Computed values

h-BN (P63/mmc), -0.5% biaxial strain in the (0001) plane by DFT (LDA) → average volume per atom 8.7 A^3/atom; vs experiment: unstrained BN (P63/mmc): volume 9.04 Å³/atom (diffraction)
Al2CoNi2Ta (Amm2) by EAM (force field) → average volume per atom 13.8 A^3/atom
Al2CaSi2 (P-3m1) by PBEsol+D3 → average volume per atom 20.3 A^3/atom; vs experiment: volume 21.11 Å³/atom (diffraction)
cubic thorium(IV) oxide by DFT-r2SCAN → average volume per atom 14.6 A^3/atom; vs experiment: volume 14.57 Å³/atom (diffraction)
AlB2-type niobium diboride by DFT-PBEsol → average volume per atom 9.1 A^3/atom
cubic strontium titanium trioxide (Pm-3m), +1.6% uniaxial strain along [110] by DFT-PBEsol → average volume per atom 11.9 A^3/atom; vs experiment: unstrained SrTiO3 (Pm-3m): volume 11.85 Å³/atom (diffraction)
Co2GeSi (Pmma) by DFT-PBE → average volume per atom 12.2 A^3/atom
Ag3AsSe3 (R3c) by SCAN → average volume per atom 23.6 A^3/atom; vs experiment: volume 23.06 Å³/atom (diffraction)
Al7As6P (Imm2), -1% biaxial strain in the (001) plane by DFT-PBE → average volume per atom 22.9 A^3/atom
ZrTi3Si4 (Pm), +3.6% biaxial strain in the (001) plane by DFT-PBEsol → average volume per atom 15.9 A^3/atom
CdS5Zn4 (R3m), -1.2% biaxial strain in the (0001) plane by Stillinger-Weber (force field) → average volume per atom 20.5 A^3/atom
Nb2C (niobium hemicarbide) (P-3m1), at 3 GPa by DFT-PBEsol → average volume per atom 13.6 A^3/atom